Crystal  Space group  Case  Functional  Result  measured
orthorhombic ScAlSiO5  Pbca, orthorhombic  -  r2SCAN meta-GGA  volume per atom 12.6 A^3/atom  -
Zr2SiO6  P-1  -  r2SCAN meta-GGA  total magnetic moment per atom 0.00 Bohr magnetons per atom  -
Au2TaSbO6  C2/m  -  SCAN  volume per atom 14.7 A^3/atom  -
cubic Ti-Mn compound Ti3Mn  Pm-3n, cubic  -  r2SCAN meta-GGA  total magnetic moment per atom 0.17 Bohr magnetons per atom  -
tetragonal triuranium silicide  P42/mmc, tetragonal  spin-paired calculation  r2SCAN meta-GGA  formation energy per atom 0.04 eV atom⁻¹  U3Si (I4/mcm): formation enthalpy = -100 kJ/mol (fluorine bomb calorimetry)
orthorhombic ruthenium oxide (Ru3O8)  Cmmm, orthorhombic  -  r2SCAN meta-GGA  volume per atom 11.5 A^3/atom  -
ZnSnSe2  Pm  -  r2SCAN+rVV10  formation energy per atom -0.61 eV atom⁻¹  -
trigonal vanadium palladium antimonide (V3PdSb3)  P3, trigonal  -  r2SCAN+rVV10  volume per atom 19.4 A^3/atom  -